* K₄AgCl₅ [R-3m]: PBEsol+D3 lowest q = 0 optical phonon frequency ν_opt (minus sign if imaginary) 44.31 cm⁻¹
* Sr₂NiO₃ [Immm]: r²SCAN lowest q = 0 optical phonon frequency ν_opt (minus sign if imaginary) 126.2 cm⁻¹
* Co₂Ga₂Ge [P-3m1]: PBEsol lowest q = 0 optical phonon frequency ν_opt (minus sign if imaginary) 143.4 cm⁻¹, phonon-limited in-plane resistivity ρ_ab at 300 K 11.12 μΩ·cm, ρ_ph(300 K) along c 16.13 μΩ·cm, EPC constant λ 0.224, electron mean free path at 300 K 8.843 nm
* rock-salt PbSe [Fm-3m], -1.2% uniaxial strain along [111]: LDA lowest q = 0 optical phonon frequency ν_opt (minus sign if imaginary) 57.13 cm⁻¹
* NSe2O [P-1]: HSE06+D3(BJ) lowest q = 0 optical phonon frequency ν_opt (minus sign if imaginary) 37.68 cm⁻¹
* Sr₃Zn₂P₄ [C2/m]: PET-MAD-S 1.6 (machine-learned potential) lowest q = 0 optical phonon frequency ν_opt (minus sign if imaginary) 91.27 cm⁻¹
* CuAl2-type Ta2Ni [I4/mcm], +3% biaxial strain in the (001) plane: PBEsol lowest q = 0 optical phonon frequency ν_opt (minus sign if imaginary) 67.45 cm⁻¹
* TiNi₂Si₂ [I4/mmm]: PBEsol lowest q = 0 optical phonon frequency ν_opt (minus sign if imaginary) 172.9 cm⁻¹
* Ga4NP2Sb [P3m1], +2% uniaxial strain along [1-100]: r²SCAN lowest q = 0 optical phonon frequency ν_opt (minus sign if imaginary) 47.13 cm⁻¹
* Ba2N2F [C2/c]: HSE06 lowest q = 0 optical phonon frequency ν_opt (minus sign if imaginary) 61.76 cm⁻¹
* Ni₃In₂Se₂ shandite: SevenNet-0 (machine-learned potential) lowest q = 0 optical phonon frequency ν_opt (minus sign if imaginary) 44.22 cm⁻¹
* Cd₅SSe₃Te [R3m]: PBEsol lowest q = 0 optical phonon frequency ν_opt (minus sign if imaginary) 21.66 cm⁻¹
* Ti₂VSi₂Ge [Cmmm]: PBEsol lowest q = 0 optical phonon frequency ν_opt (minus sign if imaginary) 58.91 cm⁻¹, EPC constant λ 0.867, electron mean free path at 300 K 2.903 nm
* Pd7Tl [I4/mmm]: PBEsol lowest q = 0 optical phonon frequency ν_opt (minus sign if imaginary) 85.08 cm⁻¹
* CdHg₃S₄ [R3m], under 0.5 GPa: PBEsol lowest q = 0 optical phonon frequency ν_opt (minus sign if imaginary) 21.19 cm⁻¹
* CdHg₄Te₅ [R3m]: Stillinger-Weber (force field) lowest q = 0 optical phonon frequency ν_opt (minus sign if imaginary) 22.51 cm⁻¹
* B₅N₄P [I-4]: PBEsol lowest q = 0 optical phonon frequency ν_opt (minus sign if imaginary) 496.3 cm⁻¹, ε_∞ (isotropic average) 5.840, isotropically averaged linear thermal expansion coefficient (TEC) at 300 K 2.367 10⁻⁶/K, linear thermal expansivity normal to the c-axis at 300 K 2.368 10⁻⁶/K, CTE ∥ c at 300 K 2.366 10⁻⁶/K, overall Grueneisen parameter (T = 300 K) 0.887
* HfCu₂Al [Fm-3m], lattice parameters set to TiCu₂Al values: r²SCAN lowest q = 0 optical phonon frequency ν_opt (minus sign if imaginary) 169.7 cm⁻¹, EPC constant λ 0.296, electron mean free path at 300 K 10.49 nm
* Hf₃TaN [Pm-3m]: SevenNet-0 (machine-learned potential) lowest q = 0 optical phonon frequency ν_opt (minus sign if imaginary) 57.15 cm⁻¹
* Ti₂Ge₂O₇ [C2/m]: r²SCAN (remark: doubtful: it relaxed to a cell whose proportions differ from the given one's by over 8%) lowest q = 0 optical phonon frequency ν_opt (minus sign if imaginary) -64.36 cm⁻¹
* MgLa3Y2 [P4/mmm], -1.5% uniaxial strain along [110]: MACE-MPA-0 (machine-learned potential) lowest q = 0 optical phonon frequency ν_opt (minus sign if imaginary) 49.33 cm⁻¹
* YAlN2 [P3m1], -0.5% biaxial strain in the (10-10) plane: r²SCAN lowest q = 0 optical phonon frequency ν_opt (minus sign if imaginary) 175.7 cm⁻¹, average lattice thermal conductivity at 300 K 20.66 W/(m·K), lattice thermal conductivity perpendicular to the c axis at 300 K 22.08 W/(m·K), κ_L along the c axis at 300 K 17.81 W/(m·K), mean κ_lat of the monoisotopic crystal at T = 300 K 20.66 W/(m·K)
* alpha-PbO2-type germanium dioxide: PBEsol lowest q = 0 optical phonon frequency ν_opt (minus sign if imaginary) 189.2 cm⁻¹, ε_∞ (isotropic average) 4.589, mean long-wavelength refractive index 2.142 [experiment: GeO2 (P42/mnm): electronic permittivity 4.4 (along c); GeO2 (quartz, P3121): refractive index 1.735]
* phi-AgIn2 [I4/mcm], -4.5% biaxial strain in the (110) plane: PBEsol lowest q = 0 optical phonon frequency ν_opt (minus sign if imaginary) 48.98 cm⁻¹
* ScZrN₂ [P4/mmm], [110] axis strained uniaxially by -1%: PBEsol lowest q = 0 optical phonon frequency ν_opt (minus sign if imaginary) 244.1 cm⁻¹
* Al₃BP₃As [Pmm2], -1.5% biaxial strain parallel to (001): r²SCAN lowest q = 0 optical phonon frequency ν_opt (minus sign if imaginary) 95.89 cm⁻¹
* WPd2Ag [P4/mmm], +1.5% biaxial strain in the (001) plane: r²SCAN lowest q = 0 optical phonon frequency ν_opt (minus sign if imaginary) 90.30 cm⁻¹
* SbNbO4 [Cmc21], +1.6% biaxial strain in the (001) plane: PET-MAD-S 1.6+D3(BJ) (machine-learned potential) lowest q = 0 optical phonon frequency ν_opt (minus sign if imaginary) 34.07 cm⁻¹
* La₃YSe₆ [P3m1]: MACE-MPA-0 (machine-learned potential) lowest q = 0 optical phonon frequency ν_opt (minus sign if imaginary) 40.33 cm⁻¹
* IrGaS [Pmn21]: PBEsol lowest q = 0 optical phonon frequency ν_opt (minus sign if imaginary) 93.88 cm⁻¹
* CrFe4Co [F-43m], on the lattice of CrFe4Pd: r²SCAN lowest q = 0 optical phonon frequency ν_opt (minus sign if imaginary) 70.93 cm⁻¹
* CdIrF₆ [R-3]: r²SCAN lowest q = 0 optical phonon frequency ν_opt (minus sign if imaginary) 115.0 cm⁻¹